Computed values

Formula & Space group & System & Theory & Remark & Highest Γ-point phonon frequency [cm⁻¹] & experiment \\
\hline
Fe2 Ti3 Zn1 & No. 123 & - & HSE & without LO-TO splitting & 370 & - \\
ordered Cs$_{0.5}$K$_{0.25}$Rb$_{0.25}$AuSe & No. 44 & -1% axial strain in the [100] direction & r²SCAN & without LO-TO splitting & 230 & - \\
Ag2 Lu1 & No. 139 & - & PET-OMAD-S (machine-learned potential) & without LO-TO splitting & 137 & - \\
Cu1 Rh1 Te4 & No. 10 & - & HSEsol & without LO-TO splitting & 236 & - \\
ordered K$_{0.5}$Na$_{0.5}$Mg$_{0.25}$Zn$_{0.75}$P & No. 42 & +3% axial strain in the [100] direction & r²SCAN & without LO-TO splitting & 340 & - \\
Ag1 K1 O4 Zn3 & No. 8 & (010) plane strained biaxially by +2.4%, remaining dimensions unchanged & MACE-MPA-0 (machine-learned potential) & without LO-TO splitting & 493 & - \\
ZrMoGe2Sb2 & P4mm & - & PET-MAD-S 1.6 (machine-learned potential) & without LO-TO splitting & 234 & - \\
Al4 As1 In2 P3 Sb2 & No. 5 & - & PET-OMat-S+D3(BJ) (machine-learned potential) & without LO-TO splitting & 402 & - \\
ordered Ba$_{2}$BO$_{3}$Br$_{0.5}$Cl$_{0.5}$ & No. 156 & - & GGA-PBEsol & without LO-TO splitting & 1204 & - \\
hcp Ni & No. 194 & - & DFT-LDA & without LO-TO splitting & 340 & - \\
half-Heusler MgCuSb & - & constrained to the MgRhSb lattice & r²SCAN & without LO-TO splitting & 211 & - \\
BaS3 & Aea2 & -2.4% uniaxial strain along [010] & r²SCAN & without LO-TO splitting & 476 & - \\
Cu2 S4 Si1 Zn1 & No. 7 & +2% axial strain in the [100] direction & r²SCAN & without LO-TO splitting & 504 & - \\
S2 Sn1 & No. 166 & biaxial ε$_{∥}$ = -0.8%, (0001) plane & PET-MAD-S 1.6+D3(BJ) (machine-learned potential) & without LO-TO splitting & 376 & unstrained S2 Sn1 (P-3m1): highest zone-centre phonon 339 cm⁻¹ (single crystal, room-temperature far-infrared reflectivity) \\
HfWTi2Si4 & Pmm2 & - & SevenNet-l3i5 (machine-learned potential) & without LO-TO splitting & 408 & - \\
Cs2 Na1 Sb1 Se4 & No. 121 & - & GGA-PBEsol & without LO-TO splitting & 244 & - \\
Pb2 Se4 Sr1 Tl2 & No. 12 & constrained to the Cs$_{2}$SrPb$_{2}$Se$_{4}$ lattice & HSE & without LO-TO splitting & 167 & - \\
Au1 Rb1 & No. 225 & - & GGA-PBEsol & without LO-TO splitting & 68 & - \\
ordered Ti$_{0.5}$Hf$_{0.5}$S$_{0.5}$Se$_{1.5}$ & No. 156 & at 1.5 GPa & rVV10 & without LO-TO splitting & 311 & - \\
Bi1 Cd1 P1 Si1 & No. 24 & ε = +2.4% along [010], all other strain components zero & r²SCAN & without LO-TO splitting & 403 & - \\
LiAg2Sc3O6 & C2/m & - & r²SCAN & without LO-TO splitting & 656 & - \\
Mg2GeO4 & Fd-3m & +3% uniaxial strain along [001], other dimensions held & GGA-PBEsol & without LO-TO splitting & 717 & unstrained Mg2GeO4 (Fd-3m): highest zone-centre phonon 777 cm⁻¹ (powder, Raman) \\
ZnO2 & Pa-3 & - & r²SCAN+D4 & without LO-TO splitting & 885 & - \\
As2 Ga6 P3 Sb1 & No. 25 & - & GGA-PBEsol & without LO-TO splitting & 358 & - \\